First-principles data

1. Ti$_{5}$Si$_{4}$(101) on a TiC(100) substrate, lattice match 2: r2SCAN+rVV10 separation work 2.95 J m-2, shortest interfacial contact distance 1.85 Å, contact potential difference Φ(film) − Φ(substrate) -0.128 eV
2. C2/m CuAl(001) on Fm-3m ThSe(100), fit 2: r2SCAN+rVV10 separation work 1.77 J m-2, shortest interfacial contact distance 2.45 Å, contact potential difference Φ(film) − Φ(substrate) 1.76 eV
3. MgI2 on antimonene: r2SCAN+rVV10 binding energy E$_{b}$ 9.13 meV/Å², interlayer distance d 4.07 Å, interfacial dipole step ΔV -0.106 eV
4. R-3m RbNdS2(10-11) on I4/m Ga2Te5(101), fit 2: r2SCAN+rVV10 separation work 0.365 J m-2, shortest interfacial contact distance 2.29 Å, interface dipole barrier -1.60 eV
5. PtAs$_{2}$(100) on a Ba$_{3}$P$_{4}$(110) substrate: r2SCAN+rVV10 separation work 1.19 J m-2, shortest interfacial contact distance 2.42 Å
6. BaCu$_{4}$S$_{3}$(011)/La$_{2}$O$_{2}$Te(103) interface: r2SCAN+rVV10 with HSE06 band edges ΔE$_{v}$ (film relative to the substrate) 0.526 eV, ΔE$_{c}$ (film relative to the substrate) -1.22 eV
7. monolayer BiOCl stacked on monolayer SnS$_{2}$: r2SCAN+rVV10 with HSE06 band edges ΔE$_{c}$ (top layer relative to the bottom layer) 0.248 eV
8. Pnna SnWO4(110) on P3121 Se(10-10): r2SCAN+rVV10 with HSE06 band edges ΔE$_{v}$ (film relative to the substrate) -0.568 eV, ΔE$_{c}$ (film relative to the substrate) -0.365 eV
9. Ni$_{3}$Ge(100) on a Cu(100) substrate, lattice match 2: r2SCAN+rVV10 separation work 5.10 J m-2, shortest interfacial contact distance 2.47 Å, contact potential difference Φ(film) − Φ(substrate) 0.409 eV
10. strontium indium phosphide SrIn$_{2}$P$_{2}$ (P6$_{3}$/mmc): r2SCAN+rVV10 atomic volume 26.1 Å³ per atom [observed: volume 25.86 Å³/atom (90 K, diffraction)]
11. GdNbO$_{4}$(010)/NdNbO$_{4}$(010) interface: r2SCAN+rVV10 with HSE06 band edges (remark: 4f levels left out) ΔE$_{v}$ (film relative to the substrate) -0.139 eV, ΔE$_{c}$ (film relative to the substrate) -0.137 eV
12. YPt$_{3}$(100) on a HoTl(100) substrate: r2SCAN+rVV10 separation work 5.15 J m-2, shortest interfacial contact distance 2.68 Å, contact potential difference Φ(film) − Φ(substrate) 1.74 eV
13. P63/mmc C(0001) on R-3 CrI3(0001): r2SCAN+rVV10 (remark: this method failed a lab check: work of separation) separation work 0.279 J m-2
14. ThN(100) on a Hf$_{2}$N$_{2}$S(01$\bar{1}$1) substrate: r2SCAN+rVV10 (remark: this method failed a lab check: work of separation) separation work 1.76 J m-2
15. NiS(11$\bar{2}$0)/HfS$_{3}$(001) Schottky contact, lattice match 2: r2SCAN+rVV10 with HSE06 band edges (remark: this method failed a lab check: a barrier's change between two metals on one substrate) Schottky barrier to the conduction band 0.528 eV, Schottky barrier to the valence band 1.41 eV
16. PdSi(101) on a CaO(100) substrate: r2SCAN+rVV10 shortest interfacial contact distance 1.75 Å, interface dipole barrier 2.36 eV
17. R-3 CaSnO3(0001) on P63mc BeO(0001)A: r2SCAN+rVV10 separation work 2.67 J m-2, shortest interfacial contact distance 1.85 Å, interface dipole barrier -4.24 eV
18. rhombohedral MoS$_{2}$(0001)/PtO$_{2}$(110) interface: r2SCAN+rVV10 with HSE06 band edges ΔE$_{v}$ (film relative to the substrate) 1.23 eV, ΔE$_{c}$ (film relative to the substrate) 0.527 eV
19. monolayer YOI stacked on monolayer In2Se3-oct: r2SCAN+rVV10 with HSE06 band edges (remark: this method failed a lab check: barrier for holes) ΔE$_{v}$ (bottom layer relative to the top layer) -0.0137 eV
20. tetragonal MoO$_{2}$(100) on a CdTe(110) substrate: r2SCAN+rVV10 (remark: this method failed a lab check: work of separation) separation work 0.165 J m-2
21. BaSnO$_{3}$(100)/tetragonal GeO$_{2}$(100) interface: r2SCAN+rVV10 with HSE06 band edges ΔE$_{v}$ (film relative to the substrate) 0.406 eV, ΔE$_{c}$ (film relative to the substrate) -0.759 eV
22. In(101)/Ca$_{3}$SiO(110) Schottky contact: r2SCAN+rVV10 with HSE06 band edges (remark: this method failed a lab check: a barrier's change between two metals on one substrate) Schottky barrier to the conduction band 0.765 eV, Schottky barrier to the valence band -0.212 eV
23. R-3m Ba2NF(10-14) on Fm-3m BaO(100): r2SCAN+rVV10 with HSE06 band edges ΔE$_{v}$ (film relative to the substrate) 1.51 eV, ΔE$_{c}$ (film relative to the substrate) 0.123 eV
24. LaPd$_{3}$(111)/NaO(0001) Schottky contact: r2SCAN+rVV10 with HSE06 band edges (remark: this method failed a lab check: a barrier's change between two metals on one substrate) Schottky barrier to the conduction band 1.68 eV, Schottky barrier to the valence band 2.30 eV
25. IrF$_{3}$(10$\bar{1}$4)/BaTe(100) interface, lattice match 2: r2SCAN+rVV10 with HSE06 band edges ΔE$_{v}$ (film relative to the substrate) -0.339 eV, ΔE$_{c}$ (film relative to the substrate) 0.847 eV
26. ZnWO$_{4}$(111) on a monoclinic ZrO$_{2}$(11$\bar{1}$) substrate, lattice match 2: r2SCAN+rVV10 separation work 1.56 J m-2, shortest interfacial contact distance 1.95 Å, interface dipole barrier 0.227 eV
27. LaRh$_{2}$(110)/BiFeO$_{3}$(11$\bar{2}$0) Schottky contact: r2SCAN+rVV10 with HSE06 band edges (remark: this method failed a lab check: a barrier's change between two metals on one substrate) Schottky barrier to the conduction band 1.06 eV, Schottky barrier to the valence band 2.32 eV
28. In0.25Ga0.75As/GaAs on In0.25Ga0.75As(110): HSE06 with spin–orbit coupling ΔE$_{c}$ (second layer relative to the first layer) 0.0951 eV, ΔE$_{v}$ (first layer relative to the second layer) -0.0273 eV, calculated energy gap of the first layer 0.880 eV, calculated energy gap of the second layer 0.948 eV
29. Ti$_{3}$AlN(100) on a hexagonal C(0001) substrate: r2SCAN+rVV10 separation work 0.800 J m-2, shortest interfacial contact distance 2.35 Å, contact potential difference Φ(film) − Φ(substrate) -0.276 eV
30. wurtzite ZnSe (P6$_{3}$mc): HSE06 calculated band gap 2.46 eV [observed: band gap 2.8 eV (wurtzite, 300 K, direct)]
31. Cu on CdS(000$\bar{1}$): r²SCAN γ$_{int}$ 0.842 J m-2
32. TiN(100)/Cs$_{2}$HgO$_{2}$(001) Schottky contact: r2SCAN+rVV10 with HSE06 band edges (remark: this method failed a lab check: a barrier's change between two metals on one substrate) Schottky barrier to the conduction band 2.72 eV, Schottky barrier to the valence band 0.689 eV